First-principles data

According to DFT (PBEsol), Cs3NbO2S2 [Imm2] has a volume of 35 A^3/atom.
Experimentally, unstrained Fe3Ga (Pm-3m) has a volume of 12.67 Å³/atom (diffraction). According to GAM, D019 Fe3Ga [P63/mmc] (+3% biaxial strain in the (0001) plane) (remark: doubtful) has a volume of 13 A^3/atom.
At the vdW-DF3-opt1 level, Ga4NP3 [P3m1] (external pressure of 3 GPa) shows a volume of 17 A^3/atom.
In experiments on unstrained MgCu2SiS4 (Pmn21), the volume is 18.83 Å³/atom (293 K, diffraction). According to SevenNet-l3i5 (machine-learned potential), MgCu2SiS4 [Pmn2_1] (biaxial ε∥ = -0.5%, (001) plane) has a volume of 19 A^3/atom.
At the DFT (PBEsol) level, Y2Ru3Au [R-3m] shows a volume of 18 A^3/atom.
At the DFT (PBEsol) level, Ta8NbV5 [Pm] (uniaxial strain ∥ [100]: -2%) shows a volume of 16 A^3/atom.
According to r²SCAN+D3(BJ)-ATM, C4H6N4O3Se2 [P-1] (biaxial ε∥ = -2.4%, (100) plane) has a volume of 11 A^3/atom.
At the DFT (PBEsol) level, BaRh3Pb2 [P6/mmm] shows a volume of 22 A^3/atom.
According to MACE-MPA-0 (machine-learned potential), EuAgTeF [P4/nmm] has a volume of 23 A^3/atom.
At the r2SCAN meta-GGA level, KLaRu2O6 [P4/mmm] shows a volume of 12 A^3/atom.
Experiment gives ZnSe (F-43m) a volume of 22.76 Å³/atom (diffraction). According to PET-OMat-S (machine-learned potential), ZnSe [P6_3/mmc] has a volume of 20 A^3/atom.
At the LAK level, Pb3CdSe4 [I4/mmm] shows a volume of 30 A^3/atom.